Calculations on ZnK4AsP [R3m] with HSE06 yield a calculated widest DOS gap near the Fermi level EF of 1.626 eV and a calculated HOMO-LUMO energy gap ΔEHL of 1.626 eV.
Calculations on Rb replacing K in potassium hexafluoroplatinate(IV) [P3̄m1, No. 164] (1/12 substitution) with HSE03 yield a calculated widest DOS gap near the Fermi level EF of 4.370 eV and a calculated HOMO-LUMO energy gap ΔEHL of 4.370 eV.
Calculations on AgCu3I4 [P-43m] with LDA yield a calculated widest DOS gap near the Fermi level EF of 0.837 eV and a calculated HOMO-LUMO energy gap ΔEHL of 0.837 eV.
Calculations on TiO2 [P6_422] with PBE+U yield a calculated widest DOS gap near the Fermi level EF of 4.033 eV and a calculated HOMO-LUMO energy gap ΔEHL of 4.033 eV. When TiO2 (anatase, I41/amd) is measured, the band gap is 3.2 eV.
With PBE+D3, we obtain for a neutral native Se interstitial (Se_{i}) in Zn5MgSe3Te3 [P3m1] (36-atom host supercell) a calculated widest DOS gap near the Fermi level EF of 0.709 eV and a calculated HOMO-LUMO energy gap ΔEHL of 0.709 eV.
Calculations on Cd6SSe5 [R3] with r2SCAN+D3(BJ) yield a calculated widest DOS gap near the Fermi level EF of 1.168 eV and a calculated HOMO-LUMO energy gap ΔEHL of 1.168 eV.
With PBE0@PBE, we obtain for a neutral O interstitial in InGa2P3 [I-4m2] (30-atom cell) a calculated widest DOS gap near the Fermi level EF of 2.588 eV and a calculated HOMO-LUMO energy gap ΔEHL of 2.588 eV.
Calculations on a neutral interstitial H atom (H_{i}) in ZrHfSi2O8 [I-4m2] (36-atom host supercell) with r²SCAN yield a calculated widest DOS gap near the Fermi level EF of 5.186 eV and a calculated HOMO-LUMO energy gap ΔEHL of 0.000 eV.
With HSE06@PBE, we obtain for ZnBe3O3Se [Pm] a calculated widest DOS gap near the Fermi level EF of 1.297 eV and a calculated HOMO-LUMO energy gap ΔEHL of 1.297 eV.
Calculations on Na substituting for Mg in SrMgF4 [Cmc21] (1 in 4) with HSE06 yield a calculated widest DOS gap near the Fermi level EF of 8.230 eV, a calculated HOMO-LUMO energy gap ΔEHL of 0.115 eV, a total magnetization of the cell of 1 Bohr magnetons and a highest spin magnetic moment among all atomic sites of 0.266 Bohr magnetons.
With RPBE+D3, we obtain for an O dopant on a N site (O_{N}) (site 8 of 8) in ordered Ge0.5Si2.5N4 [Pm] (1 of 24 replaced) a calculated widest DOS gap near the Fermi level EF of 3.561 eV and a calculated HOMO-LUMO energy gap ΔEHL of 0.000 eV.
Calculations on a neutral O vacancy (site 2 of 3) in orthorhombic tridymite (SiO2) [C2221] (36-atom cell) with HSE06@PBE yield a calculated widest DOS gap near the Fermi level EF of 6.799 eV and a calculated HOMO-LUMO energy gap ΔEHL of 6.799 eV. Experimentally, undoped SiO2 (phase not stated) has a band gap of 9.0 eV (300 K).
With HSE06@PBE, we obtain for Sb2S3 [R-3m] a calculated widest DOS gap near the Fermi level EF of 0.578 eV and a calculated HOMO-LUMO energy gap ΔEHL of 0.578 eV. When Sb2S3 (orthorhombic) is measured, the band gap is 1.7 eV (0 K, approximate).
Calculations on a Be dopant on a B site (Be_{B}) in calcite-type GaBO3 [R-3c] (1 of 8 replaced) with r²SCAN yield a calculated widest DOS gap near the Fermi level EF of 4.682 eV and a calculated HOMO-LUMO energy gap ΔEHL of 0.000 eV.
With PBE0@PBE, we obtain for ZrSnGe2Si2N8 [Pm] a calculated widest DOS gap near the Fermi level EF of 3.768 eV and a calculated HOMO-LUMO energy gap ΔEHL of 3.768 eV.
Calculations on AgCuGa2O4 [P-6m2] with HSE06 yield a calculated widest DOS gap near the Fermi level EF of 1.858 eV and a calculated HOMO-LUMO energy gap ΔEHL of 1.858 eV.
With PBEsol, we obtain for a neutral O-site vacancy (V_{O}) (4-fold site) in m-ZrO2 (24-atom host supercell) a calculated widest DOS gap near the Fermi level EF of 2.246 eV and a calculated HOMO-LUMO energy gap ΔEHL of 0.965 eV. As measured, undoped ZrO2 (P21/c) has a band gap of 5.5 eV.
With HSEsol, we obtain for wurtzite CdSe a calculated widest DOS gap near the Fermi level EF of 1.433 eV and a calculated HOMO-LUMO energy gap ΔEHL of 1.433 eV. Measurements on it find a band gap of 1.74 eV (hexagonal).
Calculations on a Cl dopant on an O site (Cl_{O}) (next to 1 Hf and 1 Zr) in HfZrBa2O6 [P4/mmm] (doped with 8.33% chlorine) with r²SCAN yield a calculated widest DOS gap near the Fermi level EF of 3.529 eV and a calculated HOMO-LUMO energy gap ΔEHL of 0.000 eV.
Calculations on a neutral O vacancy (3-fold site) in Hf2ZrSnO8 [Fmm2] (24-atom cell) with PBE0@PBE (remark: doubtful: a label or description may not fit the structure that was computed) yield a calculated widest DOS gap near the Fermi level EF of 4.616 eV and a calculated HOMO-LUMO energy gap ΔEHL of 4.616 eV.
Calculations on Sc4InN5 [R-3m] with HSE06 yield a calculated widest DOS gap near the Fermi level EF of 1.480 eV and a calculated HOMO-LUMO energy gap ΔEHL of 1.480 eV.
With HSE06, we obtain for cubic TiSrO3 a calculated widest DOS gap near the Fermi level EF of 3.241 eV and a calculated HOMO-LUMO energy gap ΔEHL of 3.241 eV. Experimentally, TiSrO3 (Pm-3m) has a band gap of 3.3 eV (cubic perovskite, indirect, approximate).
Calculations on altaite (PbTe) with rev-vdW-DF2 yield a calculated widest DOS gap near the Fermi level EF of 0.783 eV and a calculated HOMO-LUMO energy gap ΔEHL of 0.783 eV. As measured, it has a band gap of 0.31 eV (rock salt, 300 K).
Calculations on a neutral B-site vacancy (V_{B}) (next to 5 B and 1 P) in B6P [R-3m] (28-atom host supercell) with PW91 yield a calculated widest DOS gap near the Fermi level EF of 0.682 eV and a calculated HOMO-LUMO energy gap ΔEHL of 0.000 eV. In the lab, undoped B6P (R-3m) shows a band gap of 3.35 eV.